Crystal & Space group & observed & Theory & Remark & Highest zone-center phonon frequency [cm⁻¹] \\
\hline
C$_{2}$H$_{3}$ClCuN & Pnma & - & r2SCAN+rVV10 & has imaginary modes; without LO-TO splitting & 3123 \\
zirconium selenide (ZrSe$_{2}$) & P2$_{1}$/m & - & DFT-r2SCAN & without LO-TO splitting & 238 \\
Mg$_{2}$O$_{4}$Si & Cmc2$_{1}$ & Mg2O4Si (spinel, Fd-3m): highest zone-centre phonon = 837 cm⁻¹ (powder, micro-Raman) & DFT-r2SCAN & without LO-TO splitting & 899 \\
gamma-LiFeO2 & I41/amd & - & r2SCAN+U & without LO-TO splitting & 534 \\
BeZnGe2As4 & I-42m & - & DFT-r2SCAN & without LO-TO splitting & 521 \\
S$_{4}$SiSr$_{2}$ & P2$_{1}$/m & - & DFT-r2SCAN & has imaginary modes; without LO-TO splitting & 544 \\
cesium potassium titanium fluoride (Cs$_{2}$KTiF$_{6}$) & Immm & - & r2SCAN+U & without LO-TO splitting & 516 \\
BrIK$_{6}$O$_{2}$ & P4/mmm & - & r2SCAN+rVV10 & without LO-TO splitting & 302 \\
Ba$_{2}$CuO$_{6}$Te & I4/mmm & - & DFT-r2SCAN & without LO-TO splitting & 690 \\
F$_{9}$MoOSb & P2$_{1}$/c & - & r2SCAN+rVV10 & without LO-TO splitting & 1091 \\
cesium manganese selenide (Cs$_{4}$MnSe$_{4}$) & Ccce & - & r2SCAN+rVV10 & without LO-TO splitting & 307 \\
Ba$_{2}$OS & Cmc2$_{1}$ & - & r2SCAN+rVV10 & has imaginary modes; without LO-TO splitting & 353 \\
Rb$_{2}$Ni(H$_{2}$P$_{2}$O$_{7}$)$_{2}$·2H$_{2}$O & P$\bar{1}$ & - & r2SCAN+U & without LO-TO splitting & 3459 \\
KNiO$_{9}$P$_{3}$ & R3 & - & r2SCAN+U & without LO-TO splitting & 1259 \\
Ba$_{3}$CoO$_{9}$Sb$_{2}$ & P$\bar{3}$m1 & - & r2SCAN+U & without LO-TO splitting & 728 \\
terbium copper sulfide (TbCuS$_{2}$) & P2$_{1}$/c & - & DFT-r2SCAN & without LO-TO splitting & 322 \\
AgMo$_{3}$O$_{14}$P$_{2}$ & P2$_{1}$/m & - & r2SCAN+U & without LO-TO splitting & 1160 \\
barium gallium nitride (Ba$_{3}$Ga$_{2}$N$_{4}$) & Pnna & - & DFT-r2SCAN & without LO-TO splitting & 611 \\
Rb4YbI6 & R-3c & - & r2SCAN+rVV10 & without LO-TO splitting & 111 \\
Sr6TeSe5 & C2/m & - & r2SCAN+rVV10 & without LO-TO splitting & 168 \\
ytterbium palladium hydride (YbPdH$_{3}$) & Pm$\bar{3}$m & - & DFT-r2SCAN & without LO-TO splitting & 1216 \\
lanthanum gold oxide (LaAuO) & P4/nmm & - & DFT-r2SCAN & without LO-TO splitting & 437 \\
MnO$_{3}$Si & Pbcn & - & r2SCAN+U & without LO-TO splitting & 1106 \\
Ba2SrO3 & Fddd & - & DFT-r2SCAN & without LO-TO splitting & 419 \\